Computed values

When Pb2ZrTiO6 (lead zirconium titanium oxide) (space group I4/m) is calculated with RPBE, the volume is 14 Å³/atom. We ran PET-OMAD-S (machine-learned potential) on MgCu2VO4 (magnesium copper vanadium oxide) (space group P-6m2) (-1.5% biaxial strain in the (0001) plane) and found that its energy relative to the unstrained cell is 3.904 meV/atom and its mean in-plane stress, positive in tension is -4.040 GPa. When SbTaSe4 (space group Cmmm) is calculated with DFT (LDA), the density of states within about 0.2 eV of the Fermi level is 0.276 states/eV per atom. We ran HSE06@PBE on SiGe5P8 (space group Cc) and found that its computed band gap is 0.4 eV. We ran CHGNet 0.3.0 (machine-learned potential) on ZnHgSSe (space group R3m) (+2% biaxial strain in the (0001) plane) and found that its volume is 25 Å³/atom. When wurtzite-stannite ZnCu2SiS4 is calculated with DFT-PBEsol, the density is 4.119 g/cm³, the mean distance to the nearest neighbour is 2.195 Å, the lattice constant a is 7.276 Å, the lattice constant b is 6.358 Å, the lattice constant c is 6.080 Å and the mean distance from the Si site to its 4 nearest neighbours is 2.152 Å. As measured, it has a density of 3.94 g/cm³ (orthorhombic) and a = 7.437, b = 6.4, c = 6.139 Å (single crystal, 296 K, single-crystal X-ray diffraction, on the paper's own axes). When Ca2CdH6 (calcium cadmium hydride) (space group I4/mmm) is calculated with SCAN, the computed smallest direct gap is 1.817 eV. We ran DFT-PBEsol on MoP (molybdenum phosphide) (space group P-6m2) (-2.4% biaxial strain in the (0001) plane) (remark: without LO-TO splitting) and found that its top optical phonon is 432 cm-1. As measured, unstrained MoP (P-6m2) has a highest zone-centre phonon of 409 cm⁻¹ (single crystal, Raman at room temperature). We ran DFT (LDA) on NaCrO2 (sodium chromium oxide) (space group C2/m) (-4.5% biaxial strain in the (001) plane) and found that its net moment is 0.0 μB/atom. We ran DFT-PBE on the Co-Ag-Cu compound CoAgCu2 (space group P2/m) and found that its density is 9.194 g/cm³, its mean distance to the nearest neighbour is 2.621 Å, its lattice constant a is 4.615 Å, its lattice constant b is 2.621 Å, its lattice constant c is 4.664 Å and its β of the conventional cell is 109.8 °. When HfWS3Te (space group P3m1) (at 1 GPa) is calculated with r2SCAN+D3(BJ), the density of states within about 0.2 eV of the Fermi level is 0.390 states/eV per atom. When the Ca-La compound Ca7La (space group P-6m2) (-3% biaxial strain in the (0001) plane, other dimensions held) is calculated with SevenNet-0 (machine-learned potential), the energy relative to the unstrained cell is 10.06 meV/atom and the mean in-plane stress, positive in tension is -1.365 GPa. When GeSb2Te4 (space group R3m) (-1.5% biaxial strain in the (0001) plane) is calculated with rev-vdW-DF2, the volume is 31 Å³/atom. When PtNiGeSi (space group P4mm) (+4.5% biaxial strain in the (010) plane, other dimensions held) is calculated with DFT-PBE, the density of states within about 0.2 eV of the Fermi level is 0.340 states/eV per atom, the energy relative to the unstrained cell is 52.99 meV/atom and the mean in-plane stress, positive in tension is 11.75 GPa. We ran DFT-PBEsol on ZrTiCu2 (space group P4mm) (-0.5% biaxial strain in the (001) plane) and found that its strain normal to the (001) plane is 0.923 %. We ran DFT (LDA) on a 2D sheet of ZnGeBr6 and found that its electron affinity is 5.5 eV. When W4S5Se3 (space group Pm) (+2% biaxial strain in the (001) plane) is calculated with SCAN, the mean electron mass is 0.40 m_e. When rock-salt AgCl (space group Fm-3m) is calculated with PET-OMat-S (machine-learned potential), the bulk modulus is 42 GPa. In the lab, it shows a bulk modulus of 44 GPa. When Mg4TeO7 (space group F-43m) (-2.4% biaxial strain in the (001) plane) is calculated with HSE06@PBE, the computed band gap is 2.5 eV. When HgBr (mercury bromide) (space group P6_3mc) is calculated with DFT (LDA) (remark: doubtful), the density of states within about 0.2 eV of the Fermi level is 0.413 states/eV per atom and the mean Fermi velocity is 3.970 10⁵ m/s. When orthorhombic CaBr2 (+1% uniaxial strain along [010]) is calculated with DFT-PBEsol, the lattice constant a is 6.465 Å, the lattice constant b is 6.919 Å, the lattice constant c is 4.292 Å, the density is 3.457 g/cm³, the mean distance to the nearest neighbour is 2.870 Å and the shortest distance from Ca to its first shell of neighbours is 2.870 Å. Experiment gives CaBr2 (Pnnm) a = 6.584, b = 6.871, c = 4.342 Å (diffraction, on the paper's own axes). Experiment gives unstrained CaBr2 (C35, Pnnm) a density of 3.354 g/cm³. We ran DFT (LDA) on YAlN2 (yttrium aluminum nitride) (space group R-3m) (remark: without LO-TO splitting) and found that its top optical phonon is 637 cm-1. We ran DFT (LDA) on MgZnO2 (space group C2/c) and found that its energy relative to the C2/m order is -0.051 meV/atom. We ran r2SCAN+SOC on Ga4AsBi3 (space group Amm2) and found that its density of states within about 0.2 eV of the Fermi level is 0.102 states/eV per atom. When Ti3VSi2Ge2 (space group Pm) is calculated with DFT-r2SCAN, the density is 5.506 g/cm³, the mean distance to the nearest neighbour is 2.495 Å, the lattice constant a is 4.985 Å, the lattice constant b is 3.660 Å, the lattice constant c is 6.547 Å and the β of the conventional cell is 90.55 °. When the Co-Pd compound Co2Pd (space group Cmcm) (spins ferromagnetic) is calculated with DFT-PBEsol, the density of states within about 0.2 eV of the Fermi level is 0.827 states/eV per atom, the spin polarisation near the Fermi level is -65.48 % and the largest spin moment on one atom is 1.809 μB. We ran revPBE on KYHf2O6 (potassium yttrium hafnium oxide) (space group Amm2) and found that its hole mass (harmonic mean over directions) is 1.709 m_e. We ran DFT-HSE06 on a 2D sheet of CrI2 (chromium iodide) and found that its largest spin moment on one atom is 3.849 μB. We ran DFT (LDA) on Ta2O5 (space group Pmm2) and found that its volume is 12 Å³/atom. In the lab, Ta2O5 (Pmmm) shows a volume of 12.73 Å³/atom (diffraction). When ZrTaWC3 (zirconium tantalum tungsten carbide) (space group P-3m1) (-2.4% uniaxial strain along [1-100]) is calculated with AM05, the density of states within about 0.4 eV of the Fermi level is 0.321 states/eV per atom. When CdZnO2 (cadmium zinc oxide) (space group R3m) is calculated with PET-MAD-S 1.6 (machine-learned potential) (remark: without LO-TO splitting), the top optical phonon is 551 cm-1. We ran DFT (LDA) on Sr2ZrSnO6 (space group I4/m) and found that its volume is 13 Å³/atom.